How well do first-principles methods describe antiperovskite Mn3RhN (Pm-3m)?

Volume
- calculated, r2SCAN: 12.11 Å³/atom
- expt.: 12.19 Å³/atom (diffraction)
- expt.: 12.21 Å³/atom (diffraction)